DFT results

Calculations on FeH₃ (iron hydride) in Pm3̄m with DFT (r2SCAN) yield an E_form of 0.39 eV atom⁻¹.
Calculations on LiMn₂O₄ (lithium manganese oxide) in Imma with DFT (r2SCAN) yield an E_form of -2.15 eV atom⁻¹. Experimentally, LiMn2O4 (Fd-3m) has a formation enthalpy of -1381 kJ/mol (298 K).